First-principles data

Q: What does r2SCAN+rVV10 give for Sn3SbAs2 (space group Fmm2)?
A: The mean Bader atomic volume of tin is 24.1 Å³, the mean Bader atomic volume of antimony is 30.5 Å³ and the mean Bader atomic volume of arsenic is 27.4 Å³.

Task: estimate the r2SCAN+U result for orthorhombic La₅Ti₅O₁₇ (space group Pnnm).
Answer: μ0M 0.034 T and spin polarisation P(EF) 91 %

Task: estimate the DFT-r2SCAN result for monoclinic RhTi₂Te₄ (space group C2/m).
Answer: heat of formation -0.71 eV/atom

Q: What does DFT-r2SCAN give for rhombohedral K₄Rh₃IrSe₈ (space group R3̄m)?
A: The occupation n_4p per Se atom is 4.6 and the occupied Se 4p band centre relative to the VBM is -3.09 eV.

Q: What does r2SCAN+rVV10 give for monoclinic CsSnIF₂ (space group Pm)?
A: The computed energy gap is 3.13 eV.

Task: estimate the DFT-r2SCAN result for monoclinic Ca₂Au (space group C2/m).
Answer: real permittivity ε′ at 633 nm -9.3 and absorptive part ε2 of the complex permittivity for 633 nm light 6.7

Q: What does r2SCAN+U+rVV10 give for monoclinic KCuMnBr₅ (space group C2/c)?
A: The current spin polarization is 100 %.

Task: estimate the DFT-HSE06 result for monoclinic LiCrGe₂O₆ (space group C2/c).
Answer: magnitude of the largest Cr magnetic moment within atomic spheres 2.41 Bohr magnetons
In experiments on LiCrGe2O6 (P21/c), the ordered moment is 2.33 μB (for Cr).

Task: estimate the r2SCAN+rVV10 result for orthorhombic AcTeCl (space group Pnma).
Answer: mean Bader effective charge QB of Ac 2.05 e, mean Bader effective charge QB of Te -1.23 e and mean Bader effective charge QB of Cl -0.82 e

Q: What does DFT-r2SCAN give for rhombohedral La₂Co₂Ni₁₅ (space group R3̄m)?
A: The La 5d PDOS at EF (states/eV/La atom) is 0.29, the La 4f PDOS at EF (states/eV/La atom) is 0.048, the Co 3d PDOS at EF (states/eV/Co atom) is 1.21 and the Ni 3d PDOS at EF (states/eV/Ni atom) is 0.84.

Task: estimate the r2SCAN+U result for tetragonal MgMnTaO₆ (space group P4₂nm).
Answer: abs(m_spin) on Mn (SOC) 2.52 Bohr magnetons and total spin magnetic moment with spin-orbit coupling 2.00 μB per formula unit

Q: What does DFT-r2SCAN give for NbFeB4 (space group Pbam)?
A: The DOS at the Fermi level is 0.36 per eV per atom.

Q: What does DFT-r2SCAN give for orthorhombic CuScSnS₄ (space group Imma)?
A: The closest Cu–S contact distance is 2.30 Å, the closest Sc–S contact distance is 2.57 Å and the closest Sn–S contact distance is 2.57 Å.

Task: estimate the r2SCAN+rVV10 result for orthorhombic Cs₂TiPo₃ (space group Cmcm).
Answer: computed Eg (direct) 0.47 eV and computed band gap including spin-orbit coupling 0.26 eV

Task: estimate the DFT-r2SCAN result for Cu2Au3Al2 (space group Immm).
Answer: occupation n_3d per Cu atom 9.8, band center ε_3d − EF of occupied Cu states -3.21 eV, occupation n_5d per Au atom 9.6, band center ε_5d − EF of occupied Au states -5.54 eV, occupation n_3p per Al atom 2.6 and band center ε_3p − EF of occupied Al states -4.61 eV

Task: estimate the r2SCAN+rVV10 result for tetragonal K₈CaTe₆ (space group I4̄2m).
Answer: plasma frequency 2.11 eV, r.m.s. Fermi speed 3.66 ×10⁵ m/s, figure of merit ρ0λ 119 ×10⁻¹⁶ Ω m², smallest intraband plasma frequency 0.25 eV, maximum plasma frequency 3.65 eV and product of resistivity and electron mean free path along the most favourable axis 48.5 ×10⁻¹⁶ Ω m²